Computed values

compound	space group	system	functional	remark	result	measured
sphalerite-type CdSe	-	-1.6% strain applied along the [111] axis	r2SCAN	-	κ_l,avg (300 K) 8.396 W/mK; lattice thermal conductivity perpendicular to the c axis at 300 K 8.426 W/mK; c-axis lattice thermal conductivity at 300 K 8.335 W/mK; isotropic average of the lattice thermal conductivity tensor at 300 K in the absence of isotopic disorder 8.710 W/mK	unstrained CdSe (P63mc): thermal conductivity = 4.53 W/(m K) (295 K); unstrained CdSe (hexagonal, P63mc): thermal conductivity = 6.9 W/(m K) (single crystal, along c); unstrained CdSe (hexagonal, point group 6mm, P63mc): thermal conductivity = 6.2 W/(m K) (single crystal, in the basal plane, 293 K)
AlIn2As3	P3m1	-	PET-OMAD-S (machine-learned potential)	-	κ_l,avg (300 K) 13.70 W/mK; lattice thermal conductivity perpendicular to the c axis at 300 K 15.42 W/mK; c-axis lattice thermal conductivity at 300 K 10.25 W/mK; isotropic average of the lattice thermal conductivity tensor at 300 K in the absence of isotopic disorder 13.71 W/mK	-
Na2O	Fm-3m	-	PET-OMAD-S (machine-learned potential)	-	κ_l,avg (300 K) 6.778 W/mK; isotropic average of the lattice thermal conductivity tensor at 300 K in the absence of isotopic disorder 6.779 W/mK	-
zircon-type TiSiO4	-	-	PBEsol	-	κ_l,avg (300 K) 9.697 W/mK; lattice thermal conductivity perpendicular to the c axis at 300 K 9.930 W/mK; c-axis lattice thermal conductivity at 300 K 9.229 W/mK; isotropic average of the lattice thermal conductivity tensor at 300 K in the absence of isotopic disorder 9.757 W/mK	-
SiSe2	I-42d	+2.4% biaxial strain in the (001) plane	PET-OMat-S (machine-learned potential)	-	κ_l,avg (300 K) 6.258 W/mK; lattice thermal conductivity perpendicular to the c axis at 300 K 6.380 W/mK; c-axis lattice thermal conductivity at 300 K 6.012 W/mK; isotropic average of the lattice thermal conductivity tensor at 300 K in the absence of isotopic disorder 6.515 W/mK	-
Sc2InGaN4	R3m	-	PBEsol	doubtful	κ_l,avg (300 K) 5.729 W/mK; c-axis lattice thermal conductivity at 300 K 3.476 W/mK; isotropic average of the lattice thermal conductivity tensor at 300 K in the absence of isotopic disorder 5.740 W/mK	-
SrCa3F8	Pm-3m	-	PET-OMAD-S (machine-learned potential)	-	κ_l,avg (300 K) 4.712 W/mK; isotropic average of the lattice thermal conductivity tensor at 300 K in the absence of isotopic disorder 4.722 W/mK	-
Mg2K2SbP	P2_1/m	superlattice, 2/2 stacking	PET-OMAD-S (machine-learned potential)	-	κ_l,avg (300 K) 2.014 W/mK; isotropic average of the lattice thermal conductivity tensor at 300 K in the absence of isotopic disorder 2.033 W/mK	-
PtO2	P63mc	-1% biaxial strain in the (0001) plane	PET-OMat-S+D3(BJ) (machine-learned potential)	-	κ_l,avg (300 K) 320.1 W/mK; lattice thermal conductivity perpendicular to the c axis at 300 K 478.8 W/mK; c-axis lattice thermal conductivity at 300 K 2.867 W/mK; isotropic average of the lattice thermal conductivity tensor at 300 K in the absence of isotopic disorder 348.9 W/mK	-
cubic CdS	F-43m	biaxially strained by +0.5% in the (110) plane	PET-OMat-S (machine-learned potential)	-	κ_l,avg (300 K) 17.54 W/mK; isotropic average of the lattice thermal conductivity tensor at 300 K in the absence of isotopic disorder 18.42 W/mK	unstrained CdS (P63mc): thermal conductivity = 20 W/(m K) (283 K, handbook value)
NaInS2	R-3m	-	PET-OMAD-S (machine-learned potential)	-	κ_l,avg (300 K) 2.591 W/mK; lattice thermal conductivity perpendicular to the c axis at 300 K 3.049 W/mK; c-axis lattice thermal conductivity at 300 K 1.675 W/mK; isotropic average of the lattice thermal conductivity tensor at 300 K in the absence of isotopic disorder 2.594 W/mK	-
ordered Zn0.75Cd0.25S	P6_3mc	-	PBEsol	-	κ_l,avg (300 K) 15.16 W/mK; lattice thermal conductivity perpendicular to the c axis at 300 K 14.68 W/mK; c-axis lattice thermal conductivity at 300 K 16.13 W/mK; isotropic average of the lattice thermal conductivity tensor at 300 K in the absence of isotopic disorder 16.07 W/mK	-
MgCN2	R-3m	-	r2SCAN	-	κ_l,avg (300 K) 27.82 W/mK; lattice thermal conductivity perpendicular to the c axis at 300 K 26.35 W/mK; c-axis lattice thermal conductivity at 300 K 30.75 W/mK; isotropic average of the lattice thermal conductivity tensor at 300 K in the absence of isotopic disorder 28.91 W/mK	-
GaAl2P2Sb	I-4m2	+3% biaxial strain in the (001) plane	PET-OMat-S (machine-learned potential)	-	κ_l,avg (300 K) 22.05 W/mK; lattice thermal conductivity perpendicular to the c axis at 300 K 26.68 W/mK; isotropic average of the lattice thermal conductivity tensor at 300 K in the absence of isotopic disorder 22.59 W/mK	-
B3P2Sb	P3m1	biaxially strained by +1% in the (0001) plane	PET-OMat-S (machine-learned potential)	-	κ_l,avg (300 K) 105.8 W/mK; lattice thermal conductivity perpendicular to the c axis at 300 K 129.2 W/mK; c-axis lattice thermal conductivity at 300 K 58.88 W/mK; isotropic average of the lattice thermal conductivity tensor at 300 K in the absence of isotopic disorder 118.1 W/mK	-
CO2	Pna2_1	-	PET-OMAD-S (machine-learned potential)	-	κ_l,avg (300 K) 65.92 W/mK; isotropic average of the lattice thermal conductivity tensor at 300 K in the absence of isotopic disorder 66.14 W/mK	-
ordered Sn0.25Si0.25Ge0.5	Pmm2	-	PET-OMat-S (machine-learned potential)	-	κ_l,avg (300 K) 35.60 W/mK; isotropic average of the lattice thermal conductivity tensor at 300 K in the absence of isotopic disorder 38.99 W/mK	-
In2MgSe4	P-42m	-	PET-OMAD-S (machine-learned potential)	-	κ_l,avg (300 K) 4.213 W/mK; lattice thermal conductivity perpendicular to the c axis at 300 K 4.813 W/mK; c-axis lattice thermal conductivity at 300 K 3.013 W/mK; isotropic average of the lattice thermal conductivity tensor at 300 K in the absence of isotopic disorder 4.276 W/mK	-
Mg3NSb	Pm-3m	-	PBEsol	-	κ_l,avg (300 K) 8.350 W/mK; isotropic average of the lattice thermal conductivity tensor at 300 K in the absence of isotopic disorder 8.569 W/mK	-
Mg2OS	Pmmn	-	PET-OMat-S (machine-learned potential)	-	κ_l,avg (300 K) 7.361 W/mK; isotropic average of the lattice thermal conductivity tensor at 300 K in the absence of isotopic disorder 7.551 W/mK	-
InP	-	+0.8% strain applied along the [110] axis	PET-MAD-S 1.6 (machine-learned potential)	-	κ_l,avg (300 K) 70.82 W/mK; isotropic average of the lattice thermal conductivity tensor at 300 K in the absence of isotopic disorder 71.49 W/mK	InP (F-43m): thermal conductivity = 0.68 W/(cm K), or 68 W/(m K) (300 K, n-type)
B2PSb	R3m	biaxially strained by +1.5% in the (0001) plane	PET-OMat-S (machine-learned potential)	-	κ_l,avg (300 K) 111.7 W/mK; lattice thermal conductivity perpendicular to the c axis at 300 K 112.7 W/mK; c-axis lattice thermal conductivity at 300 K 109.7 W/mK; isotropic average of the lattice thermal conductivity tensor at 300 K in the absence of isotopic disorder 124.6 W/mK	-
ScRbO2	P6_3/mmc	-	PET-OMat-S (machine-learned potential)	-	κ_l,avg (300 K) 5.820 W/mK; lattice thermal conductivity perpendicular to the c axis at 300 K 6.626 W/mK; c-axis lattice thermal conductivity at 300 K 4.210 W/mK; isotropic average of the lattice thermal conductivity tensor at 300 K in the absence of isotopic disorder 5.855 W/mK	-
Mg2SeTe	I-42d	+0.75% biaxial strain in the (100) plane	PET-OMat-S (machine-learned potential)	-	κ_l,avg (300 K) 8.857 W/mK; lattice thermal conductivity perpendicular to the c axis at 300 K 8.999 W/mK; c-axis lattice thermal conductivity at 300 K 8.574 W/mK; isotropic average of the lattice thermal conductivity tensor at 300 K in the absence of isotopic disorder 9.168 W/mK	-
ordered AlP0.5Sb0.5	R3m	at 3 GPa	PET-MAD-S 1.6 (machine-learned potential)	-	κ_l,avg (300 K) 20.86 W/mK; lattice thermal conductivity perpendicular to the c axis at 300 K 25.85 W/mK; isotropic average of the lattice thermal conductivity tensor at 300 K in the absence of isotopic disorder 21.02 W/mK	-
ZnBaO2	Cmcm	biaxially strained by +1% in the (010) plane	r2SCAN	-	κ_l,avg (300 K) 4.561 W/mK; isotropic average of the lattice thermal conductivity tensor at 300 K in the absence of isotopic disorder 4.586 W/mK	-
tetragonal SiS2	I-42d	-	PBEsol	-	κ_l,avg (300 K) 10.43 W/mK; lattice thermal conductivity perpendicular to the c axis at 300 K 9.423 W/mK; isotropic average of the lattice thermal conductivity tensor at 300 K in the absence of isotopic disorder 10.59 W/mK	-
MgAs2	I4_122	+5.4% shear, axes [110] and [001]	PET-OMat-S+D3(BJ) (machine-learned potential)	-	κ_l,avg (300 K) 3.102 W/mK; lattice thermal conductivity perpendicular to the c axis at 300 K 2.574 W/mK; c-axis lattice thermal conductivity at 300 K 4.157 W/mK; isotropic average of the lattice thermal conductivity tensor at 300 K in the absence of isotopic disorder 3.119 W/mK	-
2H-SiC	-	+1.6% strain applied along the [1-100] axis	PET-OMat-S (machine-learned potential)	-	κ_l,avg (300 K) 374.2 W/mK; lattice thermal conductivity perpendicular to the c axis at 300 K 401.0 W/mK; c-axis lattice thermal conductivity at 300 K 320.8 W/mK; isotropic average of the lattice thermal conductivity tensor at 300 K in the absence of isotopic disorder 415.2 W/mK	SiC (6H, P63mc): thermal conductivity = 4.9 W/(cm K) (single crystal, in the basal plane, 300 K, n-type, N impurity 1e17 per cm3, longitudinal heat flow); unstrained SiC (4H, P63mc): thermal conductivity = 345 W/(m K) (single crystal, along c, 300 K, semi-insulating); unstrained SiC (hexagonal (listed as wurtzite), P63mc): thermal conductivity = 4.9 W/(cm K), or 490 W/(m K)
2H-ZnS	-	biaxially strained by +2% in the (10-10) plane	PET-OMAD-S (machine-learned potential)	-	κ_l,avg (300 K) 33.23 W/mK; lattice thermal conductivity perpendicular to the c axis at 300 K 32.65 W/mK; c-axis lattice thermal conductivity at 300 K 34.40 W/mK; isotropic average of the lattice thermal conductivity tensor at 300 K in the absence of isotopic disorder 36.55 W/mK	unstrained ZnS (phase not stated): thermal conductivity = 27 W/(m K) (grade ZnS(m)); unstrained ZnS (wurtzite, P63mc): thermal conductivity = 27 W/(m K) (in the basal plane); unstrained ZnS (zincblende, F-43m): thermal conductivity = 26.4 W/(m K) (273 K, mineral)
In3AsSb2	I-4m2	-	PET-MAD-S 1.6 (machine-learned potential)	-	κ_l,avg (300 K) 11.17 W/mK; lattice thermal conductivity perpendicular to the c axis at 300 K 11.99 W/mK; c-axis lattice thermal conductivity at 300 K 9.533 W/mK; isotropic average of the lattice thermal conductivity tensor at 300 K in the absence of isotopic disorder 11.21 W/mK	-
ordered CdS0.5Se0.5	Pmm2	-	PET-MAD-S 1.6+D3(BJ) (machine-learned potential)	-	κ_l,avg (300 K) 4.943 W/mK; isotropic average of the lattice thermal conductivity tensor at 300 K in the absence of isotopic disorder 5.055 W/mK	-